Computed values

r²SCAN predicts that MgVAsP in P-6m2 (2 + 2 superlattice) has a theoretical band-gap energy of 0.00 eV. HSE06@PBE predicts that a 2D sheet of gallium monotelluride has a theoretical band-gap energy of 2.14 eV. PBE+D3(BJ) predicts that a sheet of Sb2SeTe2 (two layers, parallel, Se over Sb) has a theoretical band-gap energy of 0.40 eV. optB88-vdW predicts that Zn2SeS in Pmn21 has a theoretical band-gap energy of 1.45 eV. HSE06@PBE predicts that ferroelectric LiNbO3 in R3c has a theoretical band-gap energy of 5.45 eV. In experiments on LiNbO3 (R3c), the optical gap is 3.81 eV (optical absorption). SCAN gives Cd2AsH in P4/mmm a theoretical band-gap energy of 0.00 eV. PBEsol gives ZrTi2VSi2Ge2 in Pmmm (2 + 2 superlattice) a theoretical band-gap energy of 0.00 eV. PBE gives Ga3PAs2 in I-4m2 a theoretical band-gap energy of 0.58 eV. PBEsol gives Fe2Co2PdPtNi2 in R3m (1 + 1 superlattice) a theoretical band-gap energy of 0.00 eV. revTPSS predicts that Ga4AsPSb2 in P-4m2 (1 + 1 superlattice) has a theoretical band-gap energy of 0.00 eV. mBJ predicts that ZnSnO3 in R3m has a theoretical band-gap energy of 1.03 eV. Experimentally, ZnSnO3 (R-3) has an optical gap of 3.7 eV (at an unstated temperature, by optical absorption). r2SCAN0 predicts that Ti2PdPtGeSi in P-4m2 (2 + 2 superlattice) has a theoretical band-gap energy of 2.05 eV. HSE06@PBE predicts that AlGaN2 in P3m1 (4 + 4 superlattice) has a theoretical band-gap energy of 3.54 eV. r2SCAN+rVV10 predicts that a 2D sheet of molybdenum(IV) telluride (two layers, turned 180°, Te over Te) has a theoretical band-gap energy of 1.19 eV. rSCAN gives In2Al2As2BiSb in Pmm2 (1 + 1 superlattice) a theoretical band-gap energy of 0.15 eV. r²SCAN gives LaScAl2O6 in P4/mmm (1 + 1 superlattice) a theoretical band-gap energy of 2.37 eV. LDA predicts that TaWN2 in P-6m2 has a theoretical band-gap energy of 0.00 eV. PBE+D3(BJ) gives tungsten sulfide selenide in R3m (2 + 2 superlattice) a theoretical band-gap energy of 0.73 eV. When WSeS (P3m1) is measured, the optical gap is 1.9 eV (film, 1 layer, 0 K, photoluminescence). HSE06 gives a sheet of PtSe2 (two layers, parallel, Se over Pt) a theoretical band-gap energy of 1.25 eV. r²SCAN predicts that a 2D sheet of MoSeTe (two layers, parallel, Te over Mo) has a theoretical band-gap energy of 0.76 eV. HSE06@PBE predicts that RbLaZr2O6 in Amm2 has a theoretical band-gap energy of 5.16 eV. PBEsol predicts that V3Mn3Sn2 in P-6m2 has a theoretical band-gap energy of 0.00 eV. r²SCAN gives a sheet of SnSe2 (two layers, parallel, Se over Se) a theoretical band-gap energy of 1.05 eV. PBE gives PbTiN2 in Ima2 a theoretical band-gap energy of 1.81 eV. r2SCAN+rVV10 predicts that a 2D sheet of BiSbSe3 (two layers, parallel, Se over a deeper Se) has a theoretical band-gap energy of 0.54 eV. HSE06@PBE gives palladium dibromide in C2/c a theoretical band-gap energy of 1.75 eV. LDA+SOC gives ReMoSSeTe2 in P3m1 (1 + 1 superlattice) a theoretical band-gap energy of 0.00 eV. HSE06 gives NbCr2RuCN in Pm (2 + 2 superlattice) a theoretical band-gap energy of 0.00 eV. PBE gives Ga2Al2Se3S3 in P1 (2 + 2 superlattice) a theoretical band-gap energy of 1.63 eV. HSE06@PBE gives BaSrO4 in Pmmn (2 + 2 superlattice) a theoretical band-gap energy of 4.16 eV. HSEsol gives a 2D sheet of GeSb2STe3 a theoretical band-gap energy of 0.44 eV. r²SCAN gives Hg2PbGeO6 in R32 (2 + 2 superlattice) a theoretical band-gap energy of 0.00 eV.